Computed values

compound & symmetry & case & functional & mean atomic volume [Å³/atom] & lab value \\
\hline
rhombohedral In$_{2}$NP & #160 & - & SevenNet-0 (machine-learned potential) & 21 & - \\
trigonal Mg$_{4}$CdZnO$_{6}$ & #164 & - & GGA-PBE & 11 & - \\
orthorhombic YSc$_{6}$InN$_{8}$ & #65 & under biaxial strain of +1.5% in the (001) plane & GGA-PBE & 12 & - \\
BaCaMg2Zn2 & Amm2 & +1% biaxial strain in the (100) plane & GGA-PBE & 27 & - \\
hexagonal boron nitride & - & under biaxial strain of +3% in the (0001) plane & rev-vdW-DF2 & 10 & unstrained BN (P63/mmc): volume 9.04 Å³/atom (diffraction) \\
triclinic FeC$_{2}$N$_{2}$S$_{2}$ & #2 & - & rVV10 & 16 & FeC2N2S2 (C2/m): volume 16.92 Å³/atom (10 K, diffraction) \\
TiReS2Te2 & P-6m2 & - & PBE+D3(BJ) & 21 & - \\
tetragonal Mn$_{3}$Fe$_{3}$Zr$_{2}$N$_{2}$ & #115 & - & MACE-MPA-0 (machine-learned potential) & 12 & - \\
orthorhombic CaCl2 & Pnnm & - & PET-OMAD-S (machine-learned potential) & 28 & volume 28.09 Å³/atom (diffraction) \\
Hf2Ti3NbN6 & C2/m & - & PET-MAD-S 1.6 (machine-learned potential) & 10 & - \\
SrPbSn2O6 & I-42m & - & SevenNet-l3i5 (machine-learned potential) & 14 & - \\
delafossite ScCuO$_{2}$ & #166 & at 6 GPa & rigid-ion Morse (force field) & 12 & ScCuO2 (R-3m) at ambient pressure: volume 12.75 Å³/atom (diffraction) \\
tetragonal cesium superoxide & #139 & under biaxial strain of +2% in the (001) plane & AM05 & 24 & unstrained CsO2 (I4/mmm): volume 24.55 Å³/atom (diffraction) \\
orthorhombic GeBi$_{2}$Se$_{2}$Te$_{2}$ & #25 & - & PET-OMAD-S (machine-learned potential) & 30 & - \\
rhombohedral bismuth ferrite & #161 & uniaxial strain ∥ [1$\bar{1}$00]: -1% & CHGNet 0.3.0 (machine-learned potential) & 13 & unstrained BiFeO3 (R3c): volume 12.47 Å³/atom (295 K, diffraction) \\
triclinic LiGaMo$_{2}$O$_{8}$ & #2 & under biaxial strain of -2.4% in the (010) plane & GGA-PBEsol & 13 & unstrained LiGaMo2O8 (P-1): volume 12.93 Å³/atom (293 K, diffraction) \\